DFT results

ordered CdTe₀.₅S₀.₅ (P-4m2, #115) | HSE06+D3 | B (HSE06) 55 GPa | HSE06 shear modulus G 15 GPa | modulus of elasticity (HSE06) 40 GPa | average sound velocity 1.835 km s⁻¹ | minimum shear modulus 8.5 GPa
ScSe5 (P-1) | DFT-r2SCAN | K0 18 GPa
Cd₄BeTe₅ (I-4, #82) | DFT-HSE06 | computed bandgap energy 2.0 eV
CaP₂ (Pna2₁, #33) | DFT-r2SCAN | enthalpy of formation -0.8 eV/atom
Ho₃Fe₂Ge₄ (C2/m, #12) | DFT-r2SCAN | volume per atom 19 Å3/atom
niccolite (nickel arsenide), (11-20) face, no spin | r2SCAN+rVV10 | WF 5.0 eV
Tl₂MoF₅ (C2/c, #15) | DFT-HSE06 | volume per atom 19 Å3/atom
ordered Zr₀.₂₅Ti₀.₇₅N (R-3m, #166) | DFT-r2SCAN | K0 282 GPa
BaSrEuBiO₆ (P-1, #2) | DFT-r2SCAN | rigidity modulus 56 GPa | Young modulus 147 GPa
CsClO4 (Pnma) | diffusion Monte Carlo on cohesion (with LDA's fixed nodes, against r2SCAN) | DMC correction to E_coh -0.18 eV/atom
Sr₂LuRuO₆ double perovskite | DFT-r2SCAN | volume per atom 13 Å3/atom [experiment: volume 13.36 Å³/atom (diffraction)]
Sc₄SbS₃ (P6₃/mmc, #194) | DFT-r2SCAN | lowest intraband plasma frequency over all polarization directions 1.63 eV | ωp (maximum over directions) 4.04 eV | plasma frequency along the a axis 4.04 eV | plasma energy along the b direction 4.04 eV | c-axis plasma frequency 1.63 eV | Fermi velocity (RMS average) 3.94 10⁵ m/s
(0001)-oriented Al₂CS surface (R-3m, #166) | DFT-r2SCAN | ionization potential 6.1 eV
olivine-type calcium thiosilicate | DFT-r2SCAN | enthalpy of formation -1.8 eV/atom
antifluorite magnesium silicide | DFT-r2SCAN | ρ 2.00 g/cm^3 | formation energy ΔEcp relative to the most competing phases -85 meV per atom | cohesive energy Ec 2.90 eV/atom [experiment: density 1.94 g/cm³ (300 K)]
6R-calcium digermanide | DFT-r2SCAN | volume per atom 23 Å3/atom
Tl₂MoF₆ (P-3m1, #164) | r2SCAN+U (remark: the magnetic order is undecided) | magnetic moment per atom 0.2 Bohr magnetons per atom
W₂Si (I4/mcm, #140) | DFT-r2SCAN | enthalpy of formation -0.1 eV/atom
tellurium dibromide (P1, #1) | DFT-r2SCAN | high-frequency dielectric constant ε∞ (r2SCAN) 7.45
YBi(BO₃)₂ (R-3, #148) | DFT-r2SCAN | enthalpy of formation -2.7 eV/atom
MoFeP (Pnma, #62) | DFT-r2SCAN (remark: the magnetic order is undecided) | largest atomic magnetic moment 0.44 μB | Js 0.00 T | absolute DOS spin polarization at EF 0.00 % | magnetic energy difference ΔE = E_other − EFM (lowest-energy other order) -4 meV per magnetic atom
(2 1 0)-oriented Th₂Al₂C₃ surface (Pnnm, #58) | DFT-r2SCAN | WF 3.2 eV
BeSO4 (I-4) | DFT-r2SCAN | enthalpy of formation -2.0 eV/atom [experiment: formation enthalpy -286 kcal/mol (298 K)]
Nb3Mn7FeIn (P3m1) | DFT-r2SCAN | magnetic moment per atom 0.0 Bohr magnetons per atom
(1 1 2)-oriented Fe₈Co₂Cu surface (C2/m, #12) | DFT-r2SCAN | surface energy σ 2.4 J/m2
LiH₃As₂O₇ (P-1, #2) | DFT-r2SCAN | enthalpy of formation -1.3 eV/atom
(0001)-oriented IrCu₃ surface (R-3m, #166) | DFT-r2SCAN | WF 4.6 eV
CdV2O4 (Fd-3m) | DFT-r2SCAN | magnetic moment per atom 0.0 Bohr magnetons per atom
thulium manganite (Pnma, #62) | r2SCAN+U | ρ 8.20 g/cm^3 | formation energy ΔEcp relative to the most competing phases 30 meV per atom
Bi3InS6 (P21/m) | rev-vdW-DF2 | computed bandgap energy 1.1 eV
(01-12)-oriented PbMgO₃ surface (R-3, #148) | DFT-r2SCAN | surface energy σ 1.2 J/m2
InPS₄ (I-4, #82) | G₀W₀@r2SCAN (with r2SCAN's spin-orbit coupling added) | smallest direct bandgap in single-shot GW (G₀W₀) with spin–orbit effects 4.13 eV | computed difference between the direct and fundamental band gaps (G0W0+SOC) 0.17 eV